- WTiCSi in R3m: LDA computed band gap E_g 0.00 eV
- 15R-zinc sulfide in R3m: mBJ computed band gap E_g 3.83 eV [expt.: ZnS (phase not stated): band gap = 3.7 eV (0 K)]
- WMoS2Se2, 2D sheet, biaxial strain ε_∥ = +1.6%: PBE+rVV10L (remark: doubtful) ionisation energy 5.35 eV
- V3MnFeGe3 in P-31m: PBE formation enthalpy -0.22 eV/atom
- YScInN3 in P3m1: r2SCAN conduction-band effective mass 0.49 m_0
- VTaO4 in Cmc21: PBE conduction-band effective mass 1.23 m_0
- WTiSi2 in Pmc2_1, ε_[010] = -0.75%, uniaxial: PBEsol electronic density of states near the Fermi level (within about 0.2 eV) 0.700 states/eV per atom, strain energy per atom 0.976 meV per atom, stress along the uniaxial loading direction (positive for tension) -2.857 GPa
- Cs2Sn2Br3I3 in Pmmm, +1.5% biaxial strain in the (001) plane: PBE a 5.975 Å, b 6.239 Å, length of lattice vector c 12.59 Å, calculated density 3.975 g/cm3, mean distance to the closest neighbouring atom 3.293 Å, shortest Cs nearest-neighbour distance 4.238 Å
- HfZr2S5Se in P3m1: PBE+D3(BJ) lowest Γ-point phonon frequency excluding acoustic modes (imaginary reported as negative) 24.13 cm^-1
- ZrSi3C4 in P3m1: GFN1-xTB (tight binding) harmonic mean of the directional hole effective masses 1.350 m_0
- InGaO3 in R32, -2.25% (0001) biaxial strain, out-of-plane dimension fixed: PET-OMat-S (machine-learned potential) strain energy per atom 17.05 meV per atom, average of the two in-plane principal stresses (tension taken as positive) -10.98 GPa
- NbGa3 in I4/mmm: r2SCAN electronic density of states near the Fermi level (within about 0.2 eV) 0.131 states/eV per atom
- ZrTi5N6 in C2/m: PET-OMAD-S (machine-learned potential) lowest Γ-point phonon frequency excluding acoustic modes (imaginary reported as negative) 160.6 cm^-1
- SiGe in P21/m: r2SCAN lowest Γ-point phonon frequency excluding acoustic modes (imaginary reported as negative) 88.01 cm^-1
- InGaAl2Se6 in Pm: PBEsol shortest Se nearest-neighbour distance 2.327 Å, d_max from Se to its first coordination shell 2.624 Å
- EuTiCo11 in Imm2: PBE+U atomic volume 12.7 Å3/atom
- Si2GeSn in Pmm2, (001) biaxial strain, ε = -1.6%: r2SCAN+rVV10 (remark: doubtful: the gap is so narrow that the bands may be crossed or inverted) computed direct band gap 0.525 eV
- KMgYN2 in P-4m2, under 2 GPa: LDA harmonic mean of the directional hole effective masses 2.222 m_0
- Ti2NbIr2Ni in Pmma: PBE a 13.43 Å, b 2.915 Å, length of lattice vector c 4.577 Å
- NiN6H12O4 in C2/m: r2SCAN+rVV10 atomic volume 7.8 Å3/atom
- tungsten phosphide in P-6m2: LDA electronic density of states near the Fermi level (within about 0.2 eV) 0.379 states/eV per atom, average band velocity magnitude at E_F 6.850 10⁵ m/s
- Hf3Zr2N5 in R-3m: r2SCAN atomic volume 11.7 Å3/atom
- Ba3SeTe2 in P-6m2: PBE formation enthalpy -1.82 eV/atom
- palladium: LAK C44 47.16 GPa, Poisson's ratio ν_H in the Hill approximation 0.409, polycrystalline longitudinal sound velocity 3.903 km/s, aggregate shear-wave velocity V_S 1.532 km/s, θ_D from the mean sound velocity 203.8 K [expt.: C44 = 71.7 GPa (at room temperature, on a single crystal), Poisson's ratio = 0.39 (296 K, annealed), longitudinal speed of sound = 4.68 km/s, transverse speed of sound = 1900 m/s (fcc), Debye temperature = 274 K (bulk value)]